Simulation summary

## orthorhombic europium iron oxide EuFeO3(100) slab in #62, film 10.7 angstroms in thickness
DFT-HSE06 results
remark: not the ground state; doubtful: the run may have ended in a false, metastable or unconverged electronic or spin state
vacuum work function: 4.78 eV

## monoclinic Ba2Mg2ScBi4 intermetallic in #12, (001) surface, film 21.6 angstroms in thickness
DFT-r2SCAN results
vacuum work function: 2.65 eV

## Nb2Co intermetallic, (101) film, approximately 10 Å thick, with Ni on the outermost Co sites
SG4 results
vacuum work function: 4.02 eV

## monoclinic S2Se4Sn2V in #8, sheet, number of layers: 2
rVV10 results
vacuum work function: 5.79 eV

## tetragonal ruthenium iridium silicide Ru2IrSi3(101) slab in #123, film 11.2 angstroms in thickness
optB86b-vdW results
vacuum work function: 4.90 eV

## B2 SeTh(110) slab, film 15.3 angstroms in thickness
r²SCAN+SOC results
vacuum work function: 2.39 eV

## 4Hb-S2Ta in #194, sheet, number of layers: 3
DFT-r2SCAN results
vacuum work function: 5.16 eV
expt.: S2Ta (P-3m1): work function = 5.2 eV

## PtNi2, (001) film, about 11 Å thick, with Co for the outermost Ni
DFT-PBEsol results
vacuum work function: 5.31 eV

## HfNiGe in P63mc, (10-10) surface, 10.6 Å film
TM results
vacuum work function: 4.89 eV

## YAu in Cmcm, (100) surface, 5.5 Å film
TM results
vacuum work function: 3.47 eV

## tetragonal GeSc5Te4(100) slab in #87, film 9.1 angstroms in thickness
r²SCAN+D3(BJ)-ATM+SOC results
vacuum work function: 3.26 eV

## HfTaTi2Se8 in C2/m, sheet, 2 layers
HSE06+D3(BJ) results
remark: doubtful
vacuum work function: 5.10 eV

## Mg3La3Au2In in P-62m, (10-10) surface, 13.1 Å film
DFT-r2SCAN results
vacuum work function: 2.80 eV

## VCr2Pt8 in Immm, (001) surface, 17.3 Å film
vdW-DF2 results
vacuum work function: 5.27 eV

## Sc3ZnGa3Ge2 in P-62m, (10-10) surface, 11.8 Å film
DFT-HSE06 results
vacuum work function: 3.35 eV

## monoclinic FeCo4Ni8 intermetallic in #12, (100) surface, film 11.7 angstroms in thickness
BEEF-vdW results
vacuum work function: 4.69 eV

## tetragonal Ta3Ni4 intermetallic in #139, (100) surface, film 6.3 angstroms in thickness
SOGGA results
vacuum work function: 4.16 eV

## rutile O2V(101) slab, film 11.9 angstroms in thickness
DFT-HSE06 results
vacuum work function: 5.60 eV
expt.: O2V (P21/c): work function = 4.81 eV

## monoclinic palladium silver oxide Pd4AgO8(110) slab in #12, film 5.2 angstroms in thickness
DFT-PBEsol results
vacuum work function: 6.24 eV

## orthorhombic SrMg5In6 intermetallic in #65, (010) surface, film 21.2 angstroms in thickness
vdW-DF3-opt2 results
vacuum work function: 3.93 eV

## cubic CaLaInGa intermetallic in #216, (110) surface, film 10.7 angstroms in thickness
vdW-DF results
vacuum work function: 2.51 eV

## CaTaIr in P4/nmm, (100) surface, 11.1 Å film
BEEF-vdW results
vacuum work function: 3.74 eV

## RuIn3 intermetallic, (100) film, approximately 10 Å thick, with Ga on the outermost In sites
DFT-HSE06 results
vacuum work function: 4.29 eV

## hexagonal AsCo2Te2 in #194, sheet, number of layers: 3
HSE06+D3(BJ) results
remark: doubtful
vacuum work function: 5.03 eV

## trigonal Au2CNV4(10-10) slab in #164, film 10.1 angstroms in thickness
DFT-r2SCAN results
vacuum work function: 3.69 eV

## hexagonal lanthanum nickel germanide La2Ni3Ge(11-20) slab in #187, film 4.1 angstroms in thickness
DFT-r2SCAN results
vacuum work function: 3.61 eV

## monoclinic HgPSbSn3(010) slab in #11, film 7.9 angstroms in thickness
DFT-HSE06 results
remark: doubtful: this k-mesh is coarse for a metal
vacuum work function: 4.27 eV

## tetragonal FePdNi intermetallic in #107, (100) surface, film 5.2 angstroms in thickness
DFT-HSE06 results
vacuum work function: 4.34 eV

## LaCoNiP2, (100) film, about 8 Å thick, with Gd for the outermost La
DFT-r2SCAN results
vacuum work function: 4.18 eV

## Pd3CuGa2 in P4/mmm, (110) surface, 6.6 Å film
DFT-HSE06 results
vacuum work function: 4.79 eV

## cubic TiFe2Rh intermetallic in #216, (110) surface, film 8.3 angstroms in thickness
SCAN+rVV10 results
remark: doubtful
vacuum work function: 4.64 eV

## SrScAs in P4/nmm, (100) surface, 10.6 Å film
DFT-HSE06 results
vacuum work function: 3.08 eV